With MACE-MPA-0 (machine-learned potential), we obtain for a neutral In vacancy in tetragonal ScZr2InN in P4/mmm (30-atom supercell, referenced to the pure elements) a defect formation energy of 3.32 eV.
Calculations on a Sr dopant on a K site (6-fold site) in rhombohedral K4PtP2 in R-3m (site fraction 1/16) with SG4 (remark: doubtful: a missing or small moment may come from starting with too little spin, or none) yield a density of states within about 0.4 eV of the Fermi level of 0.625 states/eV per atom.
With GGA-PBEsol, we obtain for a neutral Si vacancy (site 2 of 5) in hexagonal GeSi5 in P-6m2 (Ge-rich limit, 48-atom supercell) a defect formation energy of 2.45 eV.
Calculations on a Ti dopant on a Mo site (next to 12 Fe and 4 Mo) in trigonal ScMo3Fe8 in P3m1 (site fraction 1/9) with GGA-PBEsol (remark: doubtful) yield a substitution energy of -0.78 eV.
With MACE-MPA-0 (machine-learned potential), we obtain for tetragonal Ti5Ga11 in P4mm an elastic constant C44 of 55.31 GPa and a Poisson's ratio (Hill average) of 0.276.
Calculations on a neutral Pt vacancy in tetragonal PtNi3Al4 in I4/mmm (supercell of 32 atoms) with r2SCAN+rVV10 yield a density of states within about 0.4 eV of the Fermi level of 0.421 states/eV per atom.
Calculations on a neutral Al-on-La antisite in LaPtAlSi2 in I4mm (45-atom cell, from the pure elements) with HSE06 (remark: doubtful: it includes the strain energy of another functional's geometry) yield a defect formation energy of 4.76 eV.
Calculations on a sheet of UB2O6 in C2/c (2 layers) with EV93 yield an electron affinity of 5.05 eV.
Calculations on K substituting for Sc in wolframite-type ScNbO4 in P2/c (1 in 8) with AM05 yield a calculated gap between filled and empty levels of 0.692 eV.
Calculations on tetragonal YRhAl5 in P4/mmm with r2SCAN+SOC yield an energy of formation of -0.67 eV/atom.
Calculations on a (101)-oriented film of Ta3WMn2 (~12 Å slab cut parallel to {310} of the cubic parent structure, with Fe occupying the outermost Mn sites) with HSE06 yield a calculated band gap of 0.00 eV.
With r²SCAN, we obtain for Ce2Fe2O3S2 in I4/mmm (remark: doubtful) a volume of 15.3 Å³/atom.
With r²SCAN, we obtain for the (10-11) facet of rhombohedral Sn4SbP2 in R-3m (10.5 Å thick) a density of states within about 0.2 eV of the Fermi level of 0.366 states/eV per atom.
Calculations on Sr3Zn11 in Immm with MS-PBEl yield a density of states within about 0.4 eV of the Fermi level of 0.389 states/eV per atom.
With OFR2, we obtain for a Zr dopant on a W site in rhombohedral HfNb3WC5 in R3m (site fraction 1/4) a density of states within about 0.4 eV of the Fermi level of 0.302 states/eV per atom.
Calculations on a P dopant on an O site (site 1 of 9) in triclinic US2O9 in P-1 (site fraction 1/18) with HSE06 yield a calculated gap between filled and empty levels of 2.260 eV, a net spin moment of the cell of 1 μB and a largest spin moment on one atom of 0.307 μB.
With r²SCAN, we obtain for the (1 1 0) facet of tetragonal Fe2Pt3Ni in P4/mmm (5.7 Å thick) a density of states within about 0.2 eV of the Fermi level of 0.748 states/eV per atom, a spin polarisation near the Fermi level of -69.19 % and a largest spin moment on one atom of 3.482 μB.
With HSE06, we obtain for monoclinic Pt2Ni3Si2 in C2/m a volume of 12.3 Å³/atom.
Calculations on tetragonal MgHfRh4Zn2 in P4/mmm with GGA-PBEsol yield a density of states within about 0.4 eV of the Fermi level of 0.411 states/eV per atom.
Calculations on an O dopant on a P site (site 3 of 3) in orthorhombic In4P2AsSb in Pmm2 (site fraction 1/8) with r2SCAN+D3(BJ)-ATM (remark: doubtful: the moment doesn't fit the electron count, so bands are partly filled on this k-mesh) yield a calculated gap between filled and empty levels of 0.000 eV.
Calculations on hexagonal Pd5AgSn3 in P63/mcm with HSE06 yield a density of states within about 0.4 eV of the Fermi level of 0.270 states/eV per atom.
With r2SCAN+rVV10, we obtain for the (11-20) facet of trigonal RuRhCoAl in P3m1 (8.2 Å thick) a surface energy of 2.59 J/m2.
Calculations on the (001) surface of PtCu4 in I4/m (7.4 Å film) with GGA-PBEsol yield a density of states within about 0.2 eV of the Fermi level of 0.354 states/eV per atom.
With GGA-PBEsol, we obtain for the (1 0 0) facet of tetragonal GdCr2Si2 in I4/mmm (5.7 Å thick) (remark: doubtful) a work function of 3.98 eV.
With GGA-PBEsol, we obtain for the (0 1 0) facet of monoclinic AuCuF6 in P21/c (13.8 Å thick) a calculated band gap of 0.00 eV.
Calculations on tetragonal V8Sn in I4/mmm with MS0 (remark: doubtful: it includes the strain energy of another functional's geometry) yield an energy of formation of -0.05 eV/atom.
With PET-MAD-S 1.6 (machine-learned potential), we obtain for Cs4H2FBr in Pmmm an elastic Debye temperature of 138.7 K.
With HSEsol, we obtain for the (0 0 1) facet of orthorhombic Pd8InGa2 in Immm (18.2 Å thick) (remark: doubtful: it includes the strain energy of another functional's geometry) a surface energy of 1.64 J/m2.
Calculations on trigonal Sc3AgIn2 in P-3m1 with HSEsol yield a density of states within about 0.4 eV of the Fermi level of 0.527 states/eV per atom.
Calculations on CsBa2Nb3O10 in P4/mmm with DD-r2SCANH yield a calculated widest gap near the Fermi level of 3.496 eV and a calculated gap between filled and empty levels of 3.496 eV. Experiment gives it a band gap of 3.25 eV (powder, diffuse reflectance).
Calculations on Cl substituting for Te (3-fold site) in AsTe2 in C2/m (1 in 24) with r²SCAN (remark: doubtful: the cell's symmetry or starting geometry may have kept it from a lower structure) yield a substitution energy of -1.16 eV.
Calculations on Ta6S11Br in P31m (close pair) with r2SCAN+D3(BJ) yield a lattice constant a of 5.820 Å, a lattice constant c of 24.09 Å and a shortest distance between the two Br atoms of 3.360 Å.